With GGA-PBEsol, we obtain for TaVNbCN2 (Amm2) (+1.5% biaxial strain in the (010) plane) a cell volume per atom of 10.9 Å^3/atom.
Calculations on Fe$_3$SSe$_2$ (P$\bar{6}$m2, hexagonal) (uniaxial [1$\bar{1}$00] strain of -2.4%) with GGA-PBE yield a cell volume per atom of 14.9 Å^3/atom.
Calculations on Ti$_4$CrMoN$_6$ (C2/m, monoclinic) with GGA-PBEsol yield a cell volume per atom of 9.2 Å^3/atom.
As measured, PdSi (Pnma) has a volume of 14.65 Å³/atom (diffraction). Calculations on PdSi (Pmmn) with GGA-PBEsol yield a cell volume per atom of 14.0 Å^3/atom.
Calculations on Tl$_3$BiCl$_6$ (Fm$\bar{3}$m, cubic) with GGA-PBEsol yield a cell volume per atom of 35.0 Å^3/atom.
With MACE-MPA-0 (machine-learned potential), we obtain for NbHf$_2$MoC$_4$ (Cmm2, orthorhombic) a cell volume per atom of 12.0 Å^3/atom.
Experiment gives unstrained Ga2O3 (C2/m) a volume of 10.44 Å³/atom (273 K, diffraction). With PET-OMAD-S (machine-learned potential), we obtain for corundum-type Ga$_2$O$_3$ (-0.5% (0001) biaxial strain) a cell volume per atom of 9.7 Å^3/atom.
With PBE+U, we obtain for Na$_2$MgMn$_3$O$_8$ (R$\bar{3}$m, rhombohedral) a cell volume per atom of 11.4 Å^3/atom.
With GGA-PBE, we obtain for MgRuO$_3$ (Pnma, orthorhombic) a cell volume per atom of 10.2 Å^3/atom.
With DFT-LDA, we obtain for SrAl2HfO6 (Imm2) a cell volume per atom of 9.9 Å^3/atom.
Calculations on TiVSi$_4$ (Amm2, orthorhombic) with SevenNet-l3i5 (machine-learned potential) yield a cell volume per atom of 13.8 Å^3/atom.
Calculations on Hg$_2$SeTe (P3m1, trigonal) with PBE+D3(BJ) yield a cell volume per atom of 32.3 Å^3/atom.
With rev-vdW-DF2, we obtain for SnGe$_5$C$_2$ (P3m1, trigonal) a cell volume per atom of 18.4 Å^3/atom.
With r²SCAN, we obtain for In3NPAs (Imm2) a cell volume per atom of 22.7 Å^3/atom.
Calculations on TaNbAs2 (Imm2) (+0.5% biaxial strain in the (001) plane) with r²SCAN yield a cell volume per atom of 17.6 Å^3/atom.
Measurements on Tl3AsS3 (R3m) at ambient pressure find a volume of 26.41 Å³/atom (diffraction). Calculations on ellisite (Tl$_3$AsS$_3$) (at 4 gigapascals) with rSCAN yield a cell volume per atom of 24.3 Å^3/atom.